DFT results

formula, symmetry, case, functional, remark, result, experimental value
rhombohedral CdI2, "R-3m, No. 166", "sheet, 3 layers", HISS, -, E_vac − E_VBM 7.33 eV, -
tetragonal La8Pd5Pt, "I-4, No. 82", "neutral vacant palladium site (Va_Pd) (site 1 of 2), 28-atom cell", r2SCAN+SOC, -, DOS near E_F (about ±0.4 eV) 0.954 states/eV per atom, -
tetragonal zircon BiO4V, -, "tungsten at the vanadium position (W_V), 1 in 6", DFT (r2SCAN), doubtful, energy of substitution 2.18 eV, -
trigonal CdSTe2Zn2, "P3m1, No. 156", "(11-20)-oriented surface, 8.5 Å film", hybrid DFT (HSE06), -, E_vac − E_CBM 3.49 eV, -
Heusler Pd2ScSn, -, "(110)-oriented surface, 6.9 Å film", DFT (r2SCAN), -, computed E_g 0.00 eV, "bulk Pd2ScSn (Fm-3m): band gap = 0 eV (a metal, no gap)"
L11 AgPd, -, "neutral vacant silver site (Va_Ag), 32-atom cell, Pd-rich", r2SCAN+D3(BJ)-ATM+SOC, doubtful: it includes the strain energy of another functional's geometry, defect formation enthalpy ΔH_f 1.21 eV, -
tetragonal BaRh2Zn2, "I4/mmm, No. 139", "(100)-oriented surface, 9.0 Å film", DFT (r2SCAN), -, work function 3.56 eV, -
Mg3Pt7, -, "(100) film, about 14 Å thick ({110} on the underlying cubic axes)", DFT-PBEsol, -, work function 4.21 eV, -
monoclinic O8Se3Te, "Pm, No. 6", -, HSE06+D3, -, ρ_calc 4.543 g cm⁻³; average distance from each atom to its closest neighbor 1.704 angstrom; lattice constant a 4.520 angstrom; cell parameter along the b axis 5.117 angstrom; conventional unit cell angle β 90.49 degrees; mean interatomic distance between selenium and its 3 nearest neighbouring atoms 1.730 angstrom, -
In4AsSb3, C2/m, -, r2SCAN+D3(BJ)-ATM, doubtful: it includes the strain energy of another functional's geometry, heat of formation -0.07 eV atom⁻¹, -
tetragonal LaMo2O8Y, "I-4m2, No. 119", -, HISS, -, magnetic moment per atom 0.17 Bohr magnetons per atom, -
monoclinic CdK2S4Sn, "C2, No. 5", -, DFT (r2SCAN), -, computed widest gap in the density of states around E_F 2.410 eV; computed gap between the highest occupied and lowest unoccupied levels 2.410 eV, CdK2S4Sn (monoclinic): band gap = 2.2 eV